Calculated properties

rock-salt ScN (Fm-3m) was studied in HSE, where its volume equals 11.3 Å³ per atom. In the lab, it shows a volume of 10.94 Å³/atom (diffraction).

CaTm2Ge4O12 (P4/nbm) was studied in HSE, where its volume equals 13.2 Å³ per atom.

Within r²SCAN+rVV10, YWN2 (Pnma) is found to have a volume of 11.9 Å³ per atom.

Within r²SCAN, BaAl2GeS6 (P1) is found to have a volume of 23.6 Å³ per atom.

Ca2CdP2 (Cmc21) was studied in HSE, where its volume equals 23.9 Å³ per atom. In experiments on it, the volume is 23.95 Å³/atom (296 K, diffraction).

Within r²SCAN, Ag8In2Ga (C2/m) is found to have a volume of 18.1 Å³ per atom.

PbLa2Te4 (I-42d) was studied in r²SCAN, where its volume equals 33.4 Å³ per atom.

HfGa (Pbcm) was studied in r²SCAN, where its volume equals 18.3 Å³ per atom. In experiments on it, the volume is 18.35 Å³/atom (diffraction).

NaAg3Ga20S32 (I-42m) was studied in HSE, where its volume equals 22.4 Å³ per atom.

Within r²SCAN, In3AsS2 (Immm) is found to have a volume of 22.4 Å³ per atom.

Within r²SCAN, Sr2Au3As (Fmmm) is found to have a volume of 25.2 Å³ per atom.

MgCd3S4 (P-43m) was studied in r²SCAN+rVV10, where its volume equals 24.4 Å³ per atom.